First-principles data

monoclinic AgInSn (#10) / PET-MAD-S 1.6 (machine-learned potential) / lowest optical-branch frequency at the BZ center (negative for an imaginary mode): 26.24 1/cm
monoclinic ordered Sn0.25Si0.375Ge0.375 (#6), under uniaxial strain of +2% in the [001] direction / BEEF-vdW / lowest optical-branch frequency at the BZ center (negative for an imaginary mode): 40.29 1/cm
BaIn2Ga2 (I4/mmm) / AM05 / lowest optical-branch frequency at the BZ center (negative for an imaginary mode): 48.62 1/cm
trigonal BaPbWO6 (#149) / PBEsol / lowest optical-branch frequency at the BZ center (negative for an imaginary mode): 29.03 1/cm / mean high-frequency relative permittivity: 5.074 / n∞ (orientational average): 2.253
rhombohedral In6TeS12 (#148) / PBEsol / lowest optical-branch frequency at the BZ center (negative for an imaginary mode): 46.72 1/cm
ZnGa2O4 spinel / PBEsol / lowest optical-branch frequency at the BZ center (negative for an imaginary mode): 127.1 1/cm / average lattice thermal conductivity at 300 K: 23.03 W/mK / direction-averaged lattice contribution to the thermal conductivity at 300 K with every element isotopically pure: 23.39 W/mK; vs measured: thermal conductivity 19.46 W/(m K) (polycrystal, 295 K)
orthorhombic CaLaMg4 (#71) / r2SCAN / lowest optical-branch frequency at the BZ center (negative for an imaginary mode): 34.45 1/cm
trigonal HfW2O8 (#164), biaxially strained by +1.6% in the (0001) plane, cell otherwise fixed / rVV10 (remark: doubtful: it relaxed to a cell whose proportions differ from the given one's by over 8%) / lowest optical-branch frequency at the BZ center (negative for an imaginary mode): 53.13 1/cm
RbVCl3 (P63/mmc) / PBEsol (remark: not the ground state) / lowest optical-branch frequency at the BZ center (negative for an imaginary mode): 38.50 1/cm
berndtite (SnS2) (#164) / PET-OMAD-S+D3(BJ) (machine-learned potential) / lowest optical-branch frequency at the BZ center (negative for an imaginary mode): 211.3 1/cm / average lattice thermal conductivity at 300 K: 9.905 W/mK / κL (⊥ c, 300 K): 13.51 W/mK / κL,c(300 K): 2.687 W/mK / direction-averaged lattice contribution to the thermal conductivity at 300 K with every element isotopically pure: 10.19 W/mK; vs measured: SnS2 (P-3m1): thermal conductivity 3.45 W/(m K) (nanostructure, 16 nm, in the basal plane, 295 K, microfabricated thermoelectric measurement platform)
YScO3 (R3c) / PBEsol / lowest optical-branch frequency at the BZ center (negative for an imaginary mode): 166.4 1/cm / average lattice thermal conductivity at 300 K: 9.874 W/mK / κL (⊥ c, 300 K): 9.966 W/mK / κL,c(300 K): 9.690 W/mK / direction-averaged lattice contribution to the thermal conductivity at 300 K with every element isotopically pure: 9.876 W/mK; vs measured: YScO3 (cubic sesquioxide, Ia-3): thermal conductivity 4.1 W/(m K) (single crystal, undoped)
orthorhombic HfNb3N4 (#47) / PBEsol / lowest optical-branch frequency at the BZ center (negative for an imaginary mode): -198.1 1/cm
monoclinic Hg2Zn2Se3Te (#8), (001) plane strained biaxially by +2.4% / Stillinger-Weber (force field) / lowest optical-branch frequency at the BZ center (negative for an imaginary mode): 55.59 1/cm
monoclinic Ga3Al2Bi3Sb2 (#5), biaxially strained by +2.4% in the (001) plane, cell otherwise fixed / PBEsol / lowest optical-branch frequency at the BZ center (negative for an imaginary mode): 50.39 1/cm
monoclinic C2BiO3 (#12), (100) plane strained biaxially by -2.4% / HSE06+D3 / lowest optical-branch frequency at the BZ center (negative for an imaginary mode): 52.87 1/cm
trigonal BaPtSO6 (#149) / PBEsol / lowest optical-branch frequency at the BZ center (negative for an imaginary mode): 91.74 1/cm / mean high-frequency relative permittivity: 4.679 / n∞ (orientational average): 2.163 / signed birefringence (nε − nω): -0.448
Rb2AuI (Cmcm) / HSE06 / lowest optical-branch frequency at the BZ center (negative for an imaginary mode): 18.55 1/cm
cubic perovskite SrFeO3, under uniaxial strain of +4.5% in the [001] direction / HISS / lowest optical-branch frequency at the BZ center (negative for an imaginary mode): 148.1 1/cm
tetragonal La2Co2AlSi (#99) / MACE-MPA-0 (machine-learned potential) / lowest optical-branch frequency at the BZ center (negative for an imaginary mode): 74.69 1/cm
orthorhombic NbVB2 (#38) / HSE06 / lowest optical-branch frequency at the BZ center (negative for an imaginary mode): 249.0 1/cm
rhombohedral Zn2Mg2SeTe3 (#160) / PET-OMat-S (machine-learned potential) / lowest optical-branch frequency at the BZ center (negative for an imaginary mode): 30.22 1/cm
monoclinic Ba2AgAuO4 (#12) / CAM-B3LYP / lowest optical-branch frequency at the BZ center (negative for an imaginary mode): 49.10 1/cm
tetragonal Li3PO4 (#121) / PBEsol / lowest optical-branch frequency at the BZ center (negative for an imaginary mode): 240.2 1/cm
monoclinic SbNO (#9), (001) plane strained biaxially by +1% / rev-vdW-DF2 (remark: doubtful: it relaxed to a cell whose proportions differ from the given one's by over 8%) / lowest optical-branch frequency at the BZ center (negative for an imaginary mode): 146.7 1/cm
D022 MoNi3 (#139) / EAM (force field) / lowest optical-branch frequency at the BZ center (negative for an imaginary mode): 139.5 1/cm
BaSrCdMoO6 (F-43m), on the lattice of BaSrZnMoO6 / PET-MAD-S 1.6 (machine-learned potential) / lowest optical-branch frequency at the BZ center (negative for an imaginary mode): -179.7 1/cm
Zn5Cu4 (I4/mmm), on the lattice of Au5Cu4 / r2SCAN / lowest optical-branch frequency at the BZ center (negative for an imaginary mode): 36.06 1/cm
rhombohedral PbSnTe2 (#160), under uniaxial strain of +1.2% in the [1-100] direction / HSE06 / lowest optical-branch frequency at the BZ center (negative for an imaginary mode): 40.69 1/cm
monoclinic Cu2HgTiSSe3 (#8), +1.5% shear, axes [001] and [010] / r2SCAN / lowest optical-branch frequency at the BZ center (negative for an imaginary mode): 34.50 1/cm
Ti2MnFeRu4 (I4/mmm) / PBEsol / lowest optical-branch frequency at the BZ center (negative for an imaginary mode): 127.3 1/cm
orthorhombic Ti3Ga5 (#47) / r2SCAN / lowest optical-branch frequency at the BZ center (negative for an imaginary mode): 107.0 1/cm
rhombohedral InGa5Sb6 (#146), (0001) plane strained biaxially by +2% / PBEsol / lowest optical-branch frequency at the BZ center (negative for an imaginary mode): 35.20 1/cm